With DD-RSH-CAM, we obtain for RbKAuAs (space group Ama2) (at 6 GPa) a calculated energy gap of 1.85 eV. Calculations on ZrNb3C3 (space group R3m) (at 4.5 GPa) with HSE03 yield a V/N of 12.6 Å³/atom. With PBEsol, we obtain for Al2ScSn (space group P4/mmm) a V/N of 18.9 Å³/atom. Calculations on RuPtCuAl3 (space group Amm2) with PBEsol yield an aggregate compressional wave velocity VP of 5.426 km/s, a polycrystalline transverse sound velocity of 2.848 km/s and a Debye temperature from elastic constants of 395.6 K. Calculations on RhCu2Al4 (space group Cmmm) with vdW-DF3-opt1 yield a heat of formation of -0.50 eV/atom. Calculations on B2NP (space group P-4m2) (at 2 GPa) with AM05 yield a V/N of 8.6 Å³/atom. With PBEsol, we obtain for Ru3LiSi2 (space group P4/mmm) a bulk modulus K of 174 GPa. With PBEsol, we obtain for famatinite Cu3SbS4 (-1% uniaxial strain along [100]) a V/N of 18.9 Å³/atom. When unstrained Cu3SbS4 (I-42m) is measured, the volume is 19.49 Å³/atom (diffraction). With MACE-MPA-0 (machine-learned potential), we obtain for SrMg4S2O3 (space group Cm) (remark: doubtful: the cell and its end members may not have kept one structure) an E_mix (ref. SrMg4S5 and SrMg4O5, both C2/m) of 90.71 meV per atom. With AM05, we obtain for ZrTi3N4O2 (space group Amm2) (remark: doubtful) a directionally averaged hole effective mass (harmonic mean) of 0.502 m_0. Calculations on silver cadmium iodide (space group P-42m) with HSE06 yield a heat of formation of -0.63 eV/atom. With rVV10, we obtain for Sn3Ge3Se2Te4 (space group Cm) (remark: doubtful: the cell's symmetry or starting geometry may have kept it from a lower structure) a directionally averaged hole effective mass (harmonic mean) of 0.216 m_0. With PET-OMAD-S (machine-learned potential), we obtain for LuPt3B (space group P4mm) a C44 of 38.56 GPa, a Hill-averaged Poisson ratio of 0.377, an aggregate compressional wave velocity VP of 3.919 km/s, a polycrystalline transverse sound velocity of 1.742 km/s and a Debye temperature from elastic constants of 235.9 K. With rVV10, we obtain for GaSbSSe2 (space group P3m1) a minimum optical phonon frequency ω_min at the Γ point (imaginary modes negative) of -36.11 1/cm. With PET-OMat-S (machine-learned potential), we obtain for TiTaNbC3 (space group P-3m1) a bulk modulus K of 279 GPa. With r²SCAN+SOC, we obtain for Fe3Al2Si (space group P-3m1) a density of electronic states g(E) within roughly 0.2 eV on either side of the Fermi level of 0.758 states/eV per atom, a largest on-site spin moment of 0.620 Bohr magnetons and a largest magnitude of the atomic orbital moment μL of 0.027 Bohr magnetons. Calculations on Mo2Si (space group I4/mmm) with PBEsol yield an ab-plane electron-phonon resistivity at 300 K of 31.76 μΩ cm, a ρph(300 K) along c of 33.23 μΩ cm, a λe-ph of 0.736 and an electron mean free path at 300 K of 3.485 nm. With r2SCAN, we obtain for Y2Se2Te (space group Immm) a me* of 0.41 m_0. Calculations on KLi2P (space group Pmmn) with PBEsol+D3 yield a V/N of 20.6 Å³/atom. Calculations on HfRuI6 (space group P-31m) with r²SCAN+D3(BJ) yield a minimum optical phonon frequency ω_min at the Γ point (imaginary modes negative) of -46.97 1/cm. Calculations on Cs3RbN6Br2 (space group P4) (on the lattice of Cs3RbN6I2) with r2SCAN (remark: without LO-TO splitting) yield an ω_max(Γ) of 2091 1/cm. Calculations on gold(I) nitride (space group Pm-3m) with rev-vdW-DF2 yield a Voigt–Reuss–Hill shear modulus of 18.86 GPa, a polycrystalline Young's modulus (Hill) of 53.42 GPa, a C11 of 180.7 GPa, a C12 of 69.51 GPa, a C44 of 7.25 GPa and a Hill-averaged Poisson ratio of 0.416. Calculations on Mg6CdO7 (space group Immm) with r2SCAN yield a calculated lowest direct band-gap energy E_dir of 3.778 eV. With HSE12s, we obtain for RuO2 (space group P42/mnm) (+1.5% uniaxial strain along [100]) a density of electronic states g(E) within roughly 0.2 eV on either side of the Fermi level of 0.128 states/eV per atom, a strain energy of 1.126 meV per atom and a σ (uniaxial, tension positive) of 2.408 GPa. With r²SCAN+rVV10, we obtain for Pb4SnTe5 (space group R-3m) (-1% biaxial strain in the (0001) plane) a V/N of 33.3 Å³/atom. Calculations on rock-salt BaTe (space group Fm-3m) with GW (G₀W₀@r²SCAN) yield a calculated energy gap of 2.79 eV. Calculations on TaV2Mo3 (space group Cmmm) with PBEsol yield a minimum optical phonon frequency ω_min at the Γ point (imaginary modes negative) of 137.8 1/cm, a λe-ph of 0.295 and an electron mean free path at 300 K of 12.51 nm. With PBEsol, we obtain for RuIr (space group P-6m2) a calculated energy gap of 0.00 eV. With HSE06, we obtain for MgCd4S5 (space group R3m) a calculated lowest direct band-gap energy E_dir of 2.354 eV. Calculations on zirconium disulfide (space group P21/m) with PBEsol yield a Voigt–Reuss–Hill shear modulus of 39.84 GPa, a polycrystalline Young's modulus (Hill) of 102.7 GPa, a Hill-averaged Poisson ratio of 0.289, an aggregate compressional wave velocity VP of 5.539 km/s and a polycrystalline transverse sound velocity of 3.017 km/s. Calculations on Al2BiSbTe4 (space group P2/m) (on the lattice of Al2BiAsTe4) with LDA yield a minimum optical phonon frequency ω_min at the Γ point (imaginary modes negative) of 36.47 1/cm. With HSE06, we obtain for Si5C (space group P3m1) (at 6 GPa) a V/N of 15.9 Å³/atom.